Simulation summary

HSE06 run on CsRb₂As (Fm-3m) finished: calculated E_g = 1.20 eV
r2SCAN run on Mg₂ZnO₃ (P-6m2), -1% biaxial strain in the (0001) plane finished: average lattice thermal conductivity at 300 K = 24.54 W m-1 K-1, 300 K lattice thermal conductivity (LTC) transverse to the c axis = 22.38 W m-1 K-1, lattice thermal conductivity in the c direction at 300 K = 28.85 W m-1 K-1, average κ_L at 300 K (isotopically pure) = 25.52 W m-1 K-1
HSE06 run on ordered Sn₀.₂₅Ge₀.₅Si₀.₂₅O₂ (C2/m) finished: calculated E_g = 3.89 eV
PBEsol run on ordered AlSe₀.₅S₀.₅ (Pmn2₁) (remark: without LO-TO splitting) finished: highest Γ-point phonon frequency = 469 cm-1
LDA (VWN) run on Pt₆ZnGa (Cmmm) finished: calculated E_g = 0.00 eV
r2SCAN+D3(BJ) run on MgOBr (C2/m) (remark: without LO-TO splitting) finished: highest Γ-point phonon frequency = 924 cm-1
rVV10 run on ordered Hf₀.₅Zr₀.₅STe (P-3m1), +1.5% biaxial strain in the (0001) plane, other dimensions held finished: electronic density of states near the Fermi level (within about 0.2 eV) = 0.341 states/eV per atom, ⟨σ_∥⟩ (tension positive) = 1.748 GPa
r2SCAN run on ordered Hf₀.₇₅Ti₀.₂₅O₂ (Immm), on the lattice of Hf3SiO8 finished: softest optical mode frequency at q = 0 (negative if unstable) = 23.15 cm-1, ⟨ε_∞⟩ = 4.948, zero-frequency electronic refractive index (directional average) = 2.224
HSE06 run on AgHI₂ (I4/mcm), on the lattice of KHI2 finished: calculated minimum direct energy gap = 1.936 eV
PBEsol run on PtCu₃ (Cmmm) finished: volume = 12.4 Å³ per atom
PBEsol run on Cr₆Al₂GaC₃ (C2/m) finished: mean Al–neighbor distance (12 nearest neighbors) = 2.749 Å, mean Ga–neighbor distance (12 nearest neighbors) = 2.747 Å
PBEsol run on Au₂AgCuIn₂ (C2) finished: E_form = -0.09 eV atom⁻¹
MACE-MPA-0 (machine-learned potential) run on B20 PdAl, +2.25% shear strain between [110] and [001] finished: softest optical mode frequency at q = 0 (negative if unstable) = 103.8 cm-1
PET-OMat-S (machine-learned potential) run on iron(II) diphosphate (Fe₂P₂O₇) (C2/m) (remark: doubtful: it relaxed to a cell whose proportions differ from the given one's by over 8%) finished: softest optical mode frequency at q = 0 (negative if unstable) = 95.29 cm-1
PET-OMAD-S (machine-learned potential) run on GaRh₃ (I4/mmm) finished: volume = 13.5 Å³ per atom
PBEsol run on NiAu2AgIn (P3m1) finished: bulk modulus B_0 = 124 GPa
HSE06 run on ScAgCuIn (F-43m) finished: calculated E_g = 0.00 eV
r2SCAN run on Sc2Al3N5 (Imm2) (remark: doubtful) finished: conduction-band effective mass = 0.84 m_0
r2SCAN run on ordered In₀.₅Ga₀.₂₅Al₀.₂₅P₀.₇₅Sb₀.₂₅ (Cm) finished: calculated minimum direct energy gap = 0.613 eV
HSEsol run on ZrPtSi (F-43m) finished: calculated E_g = 1.74 eV
PBEsol run on monoclinic bismuth sesquioxide, -0.8% biaxial strain in the (001) plane finished: calculated minimum direct energy gap = 2.391 eV; vs experiment: unstrained Bi2O3 (β, tetragonal, P-421c): band gap 2.58 eV
TPSS run on MgCd₂SSe₂ (P3m1) finished: E_form = -0.82 eV atom⁻¹
vdW-DF3-opt1 run on In3N2P (P31m) (remark: doubtful: it includes the strain energy of another functional's geometry) finished: E_form = 0.00 eV atom⁻¹
r2SCAN run on ZrSiO4 (I41/amd), +1.5% biaxial strain in the (110) plane (remark: without LO-TO splitting) finished: highest Γ-point phonon frequency = 989 cm-1; vs experiment: unstrained ZrSiO4 (zircon, tetragonal, I41/amd): highest zone-centre phonon 1008 cm⁻¹ (Raman spectroscopy)